compound & symmetry & case & theory & remark & result & experimental value \\
\hline
ordered Hf$_{0.25}$Ti$_{0.75}$O$_{2}$ & Cmmm & - & PBE & doubtful & electron effective mass 1.07 m_e & - \\
TaSiC2 & P63mc & - & PBE & doubtful: it includes the strain energy of another functional's geometry & formation energy 0.09 eV/atom & - \\
ordered TiSi$_{0.5}$Ge$_{0.5}$ & P$\bar{6}$m2 & under biaxial strain of -2.4% in the (0001) plane & r2SCAN & - & volume 17.0 Å³/atom & - \\
C15 TaV2 & Fd-3m & - & r2SCAN & - & lattice constant a 7.101 Å; density 10.49 g/cm³; mean distance to the nearest neighbour 2.655 Å; shortest distance from Ta to its first shell of neighbours 2.944 Å; longest distance from Ta to its first shell of neighbours 3.075 Å & a = 7.16 Å (diffraction) \\